First-principles data

crystal & space group & system & functional & result & measured \\
\hline
Zr5CN4 & R-3m & - & DFT-PBEsol & lattice constant a 3.242 Å; lattice constant c 39.59 Å & - \\
HfGe & P-3m1 & As at the Ge position, 5.56% As & DFT-PBE & lattice constant a 3.524 Å; lattice constant c 7.650 Å; mean distance from the doped site to its 3 nearest neighbours 2.522 Å; change in volume per atom -0.008 % & - \\
MoN & P6_3/mmc & P at the N position, 1 in 16 & DFT-PBEsol & lattice constant a 2.861 Å; lattice constant c 11.40 Å; mean distance from the doped site to its 6 nearest neighbours 2.296 Å; change in volume per atom 2.999 % & - \\
Sr4Sn2BiSbP4 & Fmm2 & Ba at the Sr position (next to 5 P and 1 Sn), 1 in 8 & DFT-PBE & lattice constant a 8.912 Å; lattice constant b 8.920 Å; lattice constant c 18.11 Å; mean distance from the doped site to its 6 nearest neighbours 3.254 Å; change in volume per atom 1.453 % & - \\
Ge7Si5 & P3m1 & As at the Si position (site 2 of 5), 1 in 15 & DFT-PBE & lattice constant a 4.009 Å; lattice constant c 19.56 Å; mean distance from the doped site to its 4 nearest neighbours 2.539 Å; change in volume per atom 1.372 % & - \\
KRbSn2O3 & R-3m & - & DFT-PBE & lattice constant a 6.166 Å; lattice constant c 15.12 Å & - \\
BaPbHf2O6 & Amm2 & - & DFT-PBE & lattice constant a 8.352 Å; lattice constant b 5.899 Å; lattice constant c 5.953 Å; density 9.030 g/cm³; mean distance to the nearest neighbour 2.185 Å & - \\
BaAg2S2 & P-3m1 & K substituting for Ba, 25% K & DFT-PBEsol & lattice constant a 4.252 Å; lattice constant c 7.210 Å; mean distance from the doped site to its 6 nearest neighbours 3.114 Å; change in volume per atom -1.003 % & - \\
Sr2TiSnO6 & P4/mmm & - & DFT-PBE & lattice constant a 5.687 Å; lattice constant c 4.042 Å; density 5.562 g/cm³; mean distance to the nearest neighbour 2.155 Å; mean distance from Sn to its 6 nearest neighbours 2.048 Å & - \\
CsGaS2-mC16 & C2/c & - & DFT-PBE & lattice constant a 7.732 Å; lattice constant b 12.39 Å; lattice constant c 6.006 Å; density 3.342 g/cm³; mean distance to the nearest neighbour 2.675 Å; β of the conventional cell 112.9 ° & a = 7.388, b = 12.128, c = 5.899 Å (monoclinic KFeS2 type, chains, single crystal, 293 K, single-crystal XRD, on the paper's own axes) \\
TiPt3SSe7 & Pm & - & PBE+D3(BJ) & lattice constant a 6.287 Å; lattice constant b 3.669 Å; lattice constant c 10.43 Å & - \\
Ti2CrN3 & C2/m & - & DFT-PBE & lattice constant a 5.168 Å; lattice constant b 8.886 Å; lattice constant c 2.986 Å; density 5.629 g/cm³; mean distance to the nearest neighbour 2.079 Å; mean distance from Cr to its 6 nearest neighbours 2.095 Å & - \\
ordered TaW0.5Mo0.5P2 & Amm2 & O at the P position (next to 1 Mo, 4 Ta and 1 W), 1 in 12 & DFT-r2SCAN & lattice constant a 3.241 Å; lattice constant b 6.477 Å; lattice constant c 11.30 Å; mean distance from the doped site to its 6 nearest neighbours 2.459 Å; change in volume per atom -1.713 % & - \\
ordered Mg0.75Zn0.25O & Cm & Al at the Mg position (site 1 of 3), under -1.5% of biaxial strain in the (11-20) plane, 16.7% Al & DFT-PBEsol & lattice constant a 5.602 Å; lattice constant b 3.326 Å; lattice constant c 10.03 Å; mean distance from the doped site to its 4 nearest neighbours 1.827 Å; change in volume per atom -0.174 % & - \\
ordered Mo0.5W0.5STe & P3m1 & Br at the S position (site 3 of 4), 8.33% Br & PBE+D3(BJ) & lattice constant a 3.334 Å; lattice constant c 25.85 Å; mean distance from the doped site to its 3 nearest neighbours 2.651 Å; change in volume per atom 1.218 % & - \\
GaAl2N3 & R3 & B at the Ga position (site 1 of 2), 1 in 8 & DFT-PBE & lattice constant a 5.421 Å; lattice constant c 15.18 Å; mean distance from the doped site to its 4 nearest neighbours 1.668 Å; change in volume per atom -2.508 % & - \\
chalcopyrite AgInS2 & I-42d & - & DFT-r2SCAN & lattice constant a 5.892 Å; lattice constant c 11.33 Å; density 4.843 g/cm³; mean distance to the nearest neighbour 2.500 Å; shortest distance between two atoms 2.480 Å & a = 5.828, c = 11.19 Å (chalcopyrite, L.T., 298 K), density = 5 g/cm³ (chalcopyrite, low-temperature form) \\
RuCuAl4 & R-3m & - & DFT (LDA) & lattice constant a 4.047 Å; lattice constant c 20.12 Å & - \\
LaTeCl & P4/nmm & Ba substituting for La, 12.5% Ba & DFT-r2SCAN & lattice constant a 4.585 Å; lattice constant c 8.363 Å; mean distance from the doped site to its 9 nearest neighbours 3.337 Å; change in volume per atom 1.805 % & - \\
Pd2Ni2GeSi3 & Pm & - & DFT-PBE & lattice constant a 5.568 Å; lattice constant b 3.380 Å; lattice constant c 5.988 Å & - \\
rutile-type SiO2 & - & - & DFT-r2SCAN & lattice constant a 4.185 Å; lattice constant c 2.669 Å; density 4.269 g/cm³; mean distance to the nearest neighbour 1.760 Å; mean distance from Si to its 6 nearest neighbours 1.777 Å & a = 4.179, c = 2.665 Å (stishovite, 298 K, X-ray diffraction), density = 4.29 g/cm³ (stishovite, from X-ray cell) \\
PtAsBr & P3m1 & - & PBE+D3(BJ) & lattice constant a 3.627 Å; lattice constant c 5.781 Å; density 8.822 g/cm³; mean distance to the nearest neighbour 2.556 Å; mean spacing of the layers 5.781 Å & - \\
TiSnS4 & P-3m1 & - & PBE+D3(BJ) & lattice constant a 3.530 Å; lattice constant c 11.35 Å & - \\
ZnAl6 & R-3m & Ga at the Al position (site 1 of 3), 1 in 24 & DFT-PBE & lattice constant a 2.876 Å; mean distance from the doped site to its 12 nearest neighbours 2.852 Å; change in volume per atom 0.344 % & - \\
GeSi9 & I-4m2 & - & DFT-PBEsol & lattice constant a 3.867 Å; lattice constant c 27.26 Å & - \\
CoNiSi4 & R-3m & - & DFT-r2SCAN & lattice constant a 3.767 Å; lattice constant c 18.50 Å & - \\
ordered Cd0.25Hg0.25Zn0.5Se0.5S0.5 & Pm & Bi at the Hg position, 1 in 4 & DFT-PBEsol & lattice constant a 6.994 Å; lattice constant b 4.000 Å; lattice constant c 7.201 Å; mean distance from the doped site to its 4 nearest neighbours 2.763 Å; change in volume per atom 1.302 % & - \\
TaRu3 & Pm-3m & Fe substituting for Ru, 1 in 24 & DFT-PBE & lattice constant a 3.891 Å; mean distance from the doped site to its 12 nearest neighbours 2.736 Å; change in volume per atom -0.441 % & - \\
HfSeTe & P2/m & - & PBE+D3(BJ) & lattice constant a 6.421 Å; lattice constant b 3.789 Å; lattice constant c 6.555 Å; density 8.023 g/cm³; mean distance to the nearest neighbour 2.737 Å; β of the conventional cell 92.01 ° & - \\
wolframite-type ScNbO4 & P2/c & - & DFT-PBEsol & lattice constant a 4.805 Å; lattice constant b 5.656 Å; lattice constant c 5.068 Å; density 4.869 g/cm³; mean distance to the nearest neighbour 1.938 Å; β of the conventional cell 91.12 ° & - \\
In5Al2P6As & Imm2 & Zn at the Al position (next to 4 P), 1 in 4 & DFT-PBE & lattice constant a 4.130 Å; lattice constant b 4.146 Å; lattice constant c 41.03 Å; mean distance from the doped site to its 4 nearest neighbours 2.433 Å; change in volume per atom -0.091 % & - \\
α-Bi2SeO5 & Aem2 & - & rev-vdW-DF2 & lattice constant a 11.35 Å; lattice constant b 16.40 Å; lattice constant c 5.525 Å & a = 11.425, b = 16.244, c = 5.487 Å (293 K, diffraction, on the paper's own axes) \\